Computed values

Task: estimate the r2SCAN result for Hf3In6Sn3B4 [P-3m1].
Answer: volume 20 Å³ per atom

Q: What does r2SCAN give for tetragonal NpO3 [P4/mmm]?
A: The volume is 51 Å³ per atom.

Q: What does PBE give for tetragonal BaBe2Ge2 [I4/mmm]?
A: The volume is 19 Å³ per atom.

Task: estimate the r2SCAN result for tetragonal HoNi4P2 [P42/mnm].
Answer: volume 13 Å³ per atom

Q: What does HSE06+D3 give for rhombohedral TiCl2 [R-3m] (nonmagnetic calculation)?
A: The volume is 18 Å³ per atom.

Q: What does HSE06+D3 give for orthorhombic BeAl3As3I2 [C2221]?
A: The volume is 25 Å³ per atom.

Q: What does r2SCAN give for AgAl5S8 [F-43m]?
A: The volume is 19 Å³ per atom.

Q: What does r2SCAN+rVV10 give for tetragonal BeInGaTe4 [I-4]?
A: The volume is 30 Å³ per atom.

In experiments on Rb2GeSe3 (C2/m), the volume is 33.99 Å³/atom (diffraction).
Q: What does r2SCAN+rVV10 give for Rb2GeSe3 [C2/m]?
A: The volume is 34 Å³ per atom.

Task: estimate the r2SCAN result for orthorhombic SrPtAl2 [Cmcm].
Answer: volume 22 Å³ per atom

Q: What does r2SCAN+rVV10 give for tetragonal Ca4Bi2Se [I-42d]?
A: The volume is 30 Å³ per atom.

Q: What does r2SCAN give for tetragonal HfZrSb [I4/mmm]?
A: The volume is 22 Å³ per atom.

Task: estimate the r2SCAN result for tetragonal Rh5Ir3AuBe [P4mm].
Answer: volume 14 Å³ per atom

Q: What does r2SCAN give for Ba2Sc2Cu13 [R3m]?
A: The volume is 20 Å³ per atom.

Q: What does r2SCAN give for Mg3Rh8Tl4Sn3 [R-3m]?
A: The volume is 18 Å³ per atom.

Q: What does r2SCAN give for SmOsIrP2 [P4/nmm]?
A: The volume is 16 Å³ per atom.

Task: estimate the r2SCAN+rVV10 result for orthorhombic AuIn [Cmcm].
Answer: volume 21 Å³ per atom

Task: estimate the r2SCAN+rVV10 result for tetragonal Na3MgSbTe [P4/nmm].
Answer: volume 30 Å³ per atom

Q: What does PBE give for orthorhombic CaScGa2 [Pmmn]?
A: The volume is 23 Å³ per atom.

Q: What does r2SCAN give for hexagonal DyRhSn [P-62m]?
A: The volume is 21 Å³ per atom.

Experiment gives LuPd3 (Pm-3m) a volume of 16.35 Å³/atom (diffraction).
Q: What does r2SCAN give for cubic LuPd3 [Pm-3m]?
A: The volume is 17 Å³ per atom.

Q: What does r2SCAN+rVV10 give for Ca2BiI [I41/amd]?
A: The volume is 34 Å³ per atom.

Task: estimate the r2SCAN result for monoclinic Cs6LaSc(AsO4)4 [P2/m].
Answer: volume 19 Å³ per atom

Q: What does r2SCAN give for monoclinic TlBi2CuS4 [Cm]?
A: The volume is 25 Å³ per atom.

Task: estimate the r2SCAN result for KHf4Os3Au2 [P4/mmm].
Answer: volume 19 Å³ per atom

Task: estimate the PBEsol result for hexagonal Pd6As2Te [P-62m].
Answer: volume 16 Å³ per atom

Q: What does r2SCAN give for tetragonal SrIr2Al2 [P4/nmm]?
A: The volume is 19 Å³ per atom.

As measured, NbFeB (P-62m) has a volume of 11.22 Å³/atom (diffraction).
Task: estimate the r2SCAN result for hexagonal NbFeB [P-62m].
Answer: volume 11 Å³ per atom

Q: What does r2SCAN give for K3PO4 [Pnma]?
A: The volume is 17 Å³ per atom.

Task: estimate the r2SCAN+rVV10 result for cubic Ca3NPo [Pm-3m].
Answer: volume 24 Å³ per atom

Q: What does r2SCAN+rVV10 give for orthorhombic CdBrCl [Pna21]?
A: The volume is 26 Å³ per atom.

Task: estimate the r2SCAN result for orthorhombic KCuZrS3 [Cmcm].
Answer: volume 22 Å³ per atom